Mo<sub>2</sub>V<sub>5</sub> (I4/mmm) was studied in HSE03, where its calculated VBM–CBM gap equals 0.0 eV.
RuMo<sub>2</sub>Nb (Ama2) was studied in PBEsol (remark: without LO-TO splitting), where its highest optical phonon frequency at Γ equals 314 cm⁻¹.
Within r2SCAN, MoBa<sub>2</sub>O<sub>4</sub> (I4/mmm) (remark: without LO-TO splitting) is found to have a highest optical phonon frequency at Γ of 566 cm⁻¹.
Rb2CaPbO4 (P2/m) was studied in DD-RSH-CAM+SOC, where its calculated VBM–CBM gap equals 3.6 eV.
Within MACE-MPA-0 (machine-learned potential), TiCrNaS<sub>4</sub> (Cm) is found to have a lowest zone-center optical phonon frequency (negative if imaginary) of 47.59 cm⁻¹.
Within r2SCAN, BaPt2In2 (I4/mmm) (at 3 GPa) is found to have a lowest zone-center optical phonon frequency (negative if imaginary) of 75.41 cm⁻¹.
Within PBEsol, MgVGe (P4/nmm) (at 4 GPa) is found to have a density of states N(E) averaged over approximately E<sub>F</sub> ± 0.2 eV of 0.507 states/eV per atom.
CuBa<sub>2</sub>O<sub>3</sub> (Immm) was studied in PBEsol+DMFT, where its maximum dynamically screened moment of a d shell in the paramagnetic state equals 0.050 μ_B, its max. instantaneous d moment equals 0.689 μ_B and its m*/m<sub>band</sub> equals 1.196.
Experiment gives Ga0.5Al0.5As (alloy, F-43m) a thermal conductivity of 11 W/(m K) (alloy). Within r2SCAN, CuPt-ordered Ga<sub>0.5</sub>Al<sub>0.5</sub>As (R3m) is found to have a lowest zone-center optical phonon frequency (negative if imaginary) of 70.81 cm⁻¹, a κ<sub>l</sub>,avg (300 K) of 42.90 W/m-K, a 300 K lattice thermal conductivity (LTC) transverse to the c axis of 45.07 W/m-K, a κ<sub>ph</sub> ∥ c at 300 K of 38.58 W/m-K and an average lattice thermal conductivity of the isotopically pure crystal at 300 K of 43.73 W/m-K.
MgSiPAs (I2<sub>1</sub>2<sub>1</sub>2<sub>1</sub>) was studied in MACE-MPA-0+D3(BJ) (machine-learned potential), where its bulk modulus B equals 78 GPa.
Within PBEsol, MoWTiTa (F-43m) is found to have an elastic constant C<sub>44</sub> of 54.69 GPa, a ν<sub>H</sub> of 0.377, an isotropic aggregate V<sub>P</sub> of 4.794 km s⁻¹, a transverse wave speed c<sub>T</sub> in a polycrystalline solid of 2.128 km s⁻¹ and a Debye temperature derived from elastic moduli of 284.0 K.
Within PET-OMat-S+D3(BJ) (machine-learned potential), BeInAlTeSe3 (P1) (at 3 GPa) is found to have a volume per atom of 24 Å^3/atom.
In the lab, unstrained Ru (hexagonal, P63/mmc) shows a band gap of 0 eV (a metal, no gap). Within r2SCAN, hcp Ru (P63/mmc) (+1.5% uniaxial strain along [0001]) is found to have a calculated VBM–CBM gap of 0.0 eV.
As measured, unstrained AlCuO2 (R-3m) has an electronic permittivity of 3.6 (single crystal, along c, refractive index from interference fringes). 2H-AlCuO<sub>2</sub> (-3.6% biaxial strain in the (11-20) plane, other dimensions held) was studied in r²SCAN+D3(BJ)-ATM, where its lowest zone-center optical phonon frequency (negative if imaginary) equals 42.14 cm⁻¹, its direction-averaged optical dielectric constant equals 5.409 and its direction-averaged n(0) equals 2.326.
Pt<sub>3</sub>Pd<sub>3</sub>La<sub>4</sub>Ca<sub>2</sub> (I4/mmm) was studied in HISS, where its density of states N(E) averaged over approximately E<sub>F</sub> ± 0.4 eV equals 0.451 states/eV per atom and its CaLa<sub>2</sub>Pd<sub>3</sub>–CaLa<sub>2</sub>Pt<sub>3</sub> mixing energy (P4/mmm endmembers as reference) equals -14.97 meV/atom.
4H-ZnS (-2% uniaxial strain along [11-20]) was studied in Stillinger-Weber (force field), where its E<sub>strain</sub> equals 1.930 meV/atom and its uniaxial normal stress (compression negative) equals -1.773 GPa.
Al<sub>2</sub>CoTi (P4/mmm) was studied in LDA (remark: without LO-TO splitting), where its highest optical phonon frequency at Γ equals 428 cm⁻¹.
In experiments on unstrained Ge (Fd-3m), the volume is 22.63 Å³/atom (diffraction). Within Tersoff (force field), 4H-Ge (P6<sub>3</sub>/mmc) (+3.6% biaxial strain in the (11-20) plane) is found to have a volume per atom of 24 Å^3/atom.
In<sub>4</sub>Cu (Pm-3m) was studied in PET-OMat-S (machine-learned potential) (remark: without LO-TO splitting), where its highest optical phonon frequency at Γ equals 225 cm⁻¹.
Within LDA, As4Se3 (R-3m) (at 6 GPa) (remark: without LO-TO splitting) is found to have a highest optical phonon frequency at Γ of 267 cm⁻¹.
Ba2AuBi (Fm-3m) was studied in LDA, where its calculated VBM–CBM gap equals 0.3 eV.
PtSeBr2 (P21/m) was studied in rev-vdW-DF2, where its calculated E<sub>g</sub>^dir equals 1.236 eV.
Hf5Cd (P4/mmm) (+2% uniaxial strain along [100]) was studied in HSE06, where its calculated VBM–CBM gap equals 0.0 eV.
CaC2-type BaO<sub>2</sub> (+1.5% uniaxial strain along [110]) was studied in SCAN0, where its calculated VBM–CBM gap equals 4.8 eV.